Calculated properties

[GFN1-xTB (tight binding)] GaAl₅P₆ (#8), (100) biaxial strain, ε = +3%: volume = 22.2 Å³/atom
[PBEsol] V₆GaSn (#200), ↑↓↑↓ spin stacking of (111) planes: density = 7.348 g/cm³, mean distance to the nearest neighbour = 2.386 Å
[PBE] ZrTiO₄ (#65), ε_biax = +1.6% in the (100) plane, all other strains zero (remark: without LO-TO splitting): top optical phonon = 730 cm-1; vs lab value: unstrained ZrTiO4 (alloy, Pbcn): highest zone-centre phonon = 799 cm⁻¹ (Raman spectroscopy)
[PET-OMat-S (machine-learned potential)] NaP₂BiSe₆ (#4): bulk modulus = 17 GPa
[PBE] Bi₂RuFeO₆ (#146), (0001) biaxial strain, ε = -4.5% (remark: doubtful): spin polarisation near the Fermi level = 43.44 %
[optB86b-vdW] InAlSb₂ (#115), (001) biaxial strain, ε = +1%: calculated band gap = 0.47 eV
[r2SCAN] Ni (I4/mmm): net moment = 0.00 μB/atom; vs lab value: Ni (fcc, Fm-3m): saturation moment per atom = 0.61 μB (0 K)
[PBEsol] rocksalt InP (#225), at the lattice parameters of InAs (remark: without LO-TO splitting): top optical phonon = 108 cm-1; vs lab value: unstrained InP (zinc blende (B3), F-43m): highest zone-centre phonon = 306.9 cm⁻¹ (confocal micro-Raman)
[PBE] 2H-Au, strained +1.8% in shear between [1-100] and [0001]: lowest optical phonon at the zone centre (negative if imaginary) = 33.72 cm⁻¹
[PBE+D3(BJ)] InGaAl₂N₄ (#111): hole mass (harmonic mean over directions) = 0.490 m_e
[r2SCAN] TaTiRu₃Co₃ (#99), (001) biaxial strain, ε = -1%: volume = 12.8 Å³/atom
[PBEsol] BiSb₃Se₂Te₄, sheet: ionization energy = 5.07 eV
[r2SCAN] YAlO₃ (#140): energy relative to the R-3c structure = 18.67 meV/atom
[PBEsol] AuIn (#8): energy of formation = -0.08 eV/atom; vs lab value: AuIn (phase not stated): formation enthalpy = -0.234 eV/atom (298.15 K)
[MACE-MPA-0 (machine-learned potential)] CaTi₂SnO₆ (#123): shear modulus (Hill average) = 92.79 GPa, Young's modulus (Hill average) = 238.3 GPa, elastic constant C11 = 318.8 GPa, elastic constant C12 = 113.7 GPa, elastic constant C13 = 114.8 GPa, elastic constant C33 = 333.3 GPa
[vdW-DF-cx] WN (P63mc): volume = 11.6 Å³/atom; vs lab value: WN (P-6m2): volume = 10.23 Å³/atom (diffraction)
[PBE] HfZrTi₂O₈ (#115): calculated smallest direct gap = 2.368 eV
[r2SCAN] bcc Nb: volume = 18.0 Å³/atom; vs lab value: volume = 18.56 Å³/atom (diffraction)
[PBEsol] RbKZn₂F₆ (#225): energy of formation = -2.54 eV/atom
[GFN1-xTB (tight binding)] Ti₂VMoN₄ (#8), (010) biaxial strain, ε = +2.4%: volume = 8.8 Å³/atom
[PBEsol] ScIn₂AlO₆ (#146), at p = 15 GPa: lattice constant a = 5.183 Å, lattice constant c = 13.56 Å, density = 6.277 g/cm³, mean distance to the nearest neighbour = 1.941 Å, shortest distance from O to its first shell of neighbours = 1.871 Å, longest distance from O to its first shell of neighbours = 2.234 Å
[PBE] WMoN₂ (#187), P-6m2 atomic arrangement with 62% mixed pairs: volume = 10.2 Å³/atom
[LDA] Ti₄InAlC₂ (#187): density of states within about 0.2 eV of the Fermi level = 0.325 states/eV per atom
[BLYP] Cu₂BiSb (#187), (0001) biaxial strain, ε = -3%: volume = 22.2 Å³/atom